DFT results

## Ag2CO3 (P21/m), +0.75% uniaxial strain along [100]
r2SCAN results
lattice constant a: 3.198 Å
lattice constant b: 9.657 Å
lattice constant c: 4.889 Å
density: 6.077 g/cm³
mean distance to the nearest neighbour: 1.599 Å
shortest distance from C to its first shell of neighbours: 1.288 Å
experimental value: Ag2CO3 (P21/m): a = 4.852, b = 9.549, c = 3.254 Å (295 K, synchrotron X-ray powder diffraction, on the paper's own axes); unstrained Ag2CO3 (monoclinic, P21/m): density = 6.077 g/cm³ (293 K)

## BiIn₂O₅ (No. 15)
r2SCAN results
lattice constant a: 10.99 Å
lattice constant b: 5.720 Å
lattice constant c: 7.724 Å
density: 7.583 g/cm³
mean distance to the nearest neighbour: 2.144 Å
β of the conventional cell: 110.7 °

## Ag7Cu3 (C2/m)
r2SCAN results
lattice constant a: 9.589 Å
lattice constant b: 2.883 Å
lattice constant c: 11.36 Å
density: 10.09 g/cm³
mean distance to the nearest neighbour: 2.681 Å
β of the conventional cell: 97.55 °

## NiPtCo₂ (No. 38), (100) in-plane biaxial strain of -3%
PBEsol results
lattice constant a: 4.188 Å
lattice constant b: 4.993 Å
lattice constant c: 8.592 Å
density: 13.74 g/cm³
mean distance to the nearest neighbour: 2.429 Å
shortest distance from Ni to its first shell of neighbours: 2.425 Å